Simulation summary

SevenNet-l3i5 (machine-learned potential) run on monoclinic Nb₂S₅ in #12 finished: average volume per atom = 30.4 A^3/atom
PBEsol run on tetragonal HfO₂, uniaxially strained by +1.2% along [001] finished: strain averaged over the two transverse directions = -0.127 %
PBEsol run on orthorhombic Mg₂ZrO₄ in #74, uniaxially strained by +3% along [010] finished: strain energy per atom = 7.672 meV/atom, uniaxial stress (+ tensile, − compressive) = 7.032 GPa
GFN1-xTB (tight binding) run on monoclinic Ge₈Si₇C in #8 finished: average volume per atom = 21.4 A^3/atom
PBE run on tetragonal LaCu₂Sn₂ in #129, uniaxially strained by +1.5% along [001] finished: average volume per atom = 22.0 A^3/atom [expt.: unstrained LaCu2Sn2 (P4/nmm): volume 20.94 Å³/atom (diffraction)]
LDA run on zinc-blende AlN finished: computed minimum direct band gap = 4.367 eV [expt.: AlN (F-43m): smallest direct gap 5.93 eV (film, spectroscopic ellipsometry)]
PBE+D3(BJ) run on CdCl2 in R-3m, -0.75% uniaxial strain along [1-100] finished: average volume per atom = 24.9 A^3/atom [expt.: unstrained CdCl2 (R-3m): volume 24.94 Å³/atom (diffraction)]
PW91 run on WPF in P-6m2 (remark: doubtful: it includes the strain energy of another functional's geometry) finished: formation enthalpy = -0.41 eV per atom